Calculated properties

At the r2SCANh level, ZrMgTb2O6 in P2_1/c (remark: 4f moments left out) shows a net magnetic moment of 0.0 μB per atom.
According to hybrid DFT (HSE06), Cd2Mg3Ag2I12 in P2/m has a calculated least direct gap of 3.35 eV, a density of 4.64 g/cm³ and an energy above competing phases of 27 meV/atom.
According to hybrid DFT (HSE06), TlInWO6 in P321 has a volume of 13 Å³ per atom.
According to HSE06, of the electrons alone, at long wavelengths, PtCu8Ba7Si16O48 in P1 has a refractive index of 1.702 and a birefringence of 0.081.
According to r2SCAN+U, at the ground state's structure, NaLiCaI4 in Pnma has an estimated depth of Ce³⁺'s 5d level below the conduction band of 2.15 eV.
At the DFT (r2SCAN) level, AuRuV2 in P4/nmm shows a volume of 15 Å³ per atom.
At the r2SCAN+rVV10 level, AlIn2Cs2 in Immm shows a density of 4.66 g/cm³, an energy above competing phases of -4 meV/atom and a cohesive energy of 2.35 eV/atom.
At the r2SCAN+rVV10 level, the (201) surface of RbCdBrCl2 in P4/mbm shows a surface energy of 0.3 J/m².
At the hybrid DFT (HSE06) level, GdBi31O16Se32 in P1 shows a calculated band gap of 1.1 eV.
When FeO (R-3m) is measured, the volume is 10.04 Å³/atom (12 K, diffraction). At the DFT (r2SCAN) level, iron(II) oxide in C2/m shows a volume of 10 Å³ per atom.
According to DFT (r2SCAN), GdAsO4 in I41/a has a formation energy of -2.6 eV per atom.
As measured, Ir3Si (I4/mcm) has a formation enthalpy of -36.7 kcal/mol (298 K). At the DFT (r2SCAN) level, Ir3Si in I4/mcm shows a formation energy of -0.4 eV per atom.
According to DFT (r2SCAN), W2O7 in R3 has a formation energy of -2.0 eV per atom.
At the r2SCAN+U+rVV10 level, V2PdO6 in P-1 shows a net magnetic moment of 0.0 μB per atom.
According to DFT (r2SCAN), the (110) Ga2Ta3N surface in P4_132 has an adsorption energy of O by r2SCAN of -2.78 eV.
At the r2SCAN+U level, Nb15HfNi8O48 in P1 shows a shear modulus of 72 GPa and a Young's modulus of 189 GPa.